At the PBEsol+D3(BJ) level, MgSb2O6 (space group P-31m) shows a calculated band gap Eg of 2.4 eV. Experiment gives MgSb2O6 (P42/mnm) an optical gap of 4.3 eV (powder, optical).
According to DFT-PBEsol, Mn1 S4 Ti2 (space group C2/m, monoclinic) (at 2 GPa) has a length of lattice vector a of 12.59 Å, a cell parameter along the b axis of 3.296 Å, a unit-cell parameter c of 5.776 Å, a ρ of 4.343 g cm⁻³, a mean NN distance of 2.344 Å and an average distance from the Mn site to its 6 nearest neighbors of 2.335 Å.
At the DFT (r2SCAN) level, In2 Ni3 Te2 (space group C2/m, monoclinic) (+0.5% biaxial strain in the (100) plane) shows a DOS near EF (about ±0.2 eV) of 0.459 states/eV per atom, an energy difference ΔE with respect to the unstrained lattice of 0.317 meV/atom and an average in-plane normal stress (+ tensile, − compressive) of 0.579 GPa.
According to MACE-MPA-0 (machine-learned potential), Co3 Fe1 Ni3 (space group R3m, rhombohedral) has a shear modulus (VRH average) of 91.21 GPa, a Young's modulus E in the Hill approximation of 236.2 GPa, a C11 of 340.7 GPa, a C12 of 130.8 GPa, a C13 of 103.0 GPa and a C33 of 374.9 GPa.
At the DFT-PBEsol level, AuSi2 (space group I4/mmm) shows a DOS near EF (about ±0.2 eV) of 0.437 states/eV per atom, a mean Fermi velocity ⟨vF⟩ of 9.835 10⁵ m/s and a relative energy E_rel (reference: Pbca structure) of 370.5 meV/atom.
According to mBEEF, Al2 Cd1 Te4 (space group P-42m, tetragonal) has an E_f of -0.6 eV/atom.
At the HSEsol level, Au5 Cu5 Sn2 (space group P2, monoclinic) (at 10 GPa) shows a calculated band gap Eg of 0.0 eV.
At the r2SCAN+rVV10+SOC level, Au1 Mg4 Pd1 Pt2 (space group R-3m, rhombohedral) shows a V/N of 16 Å3/atom.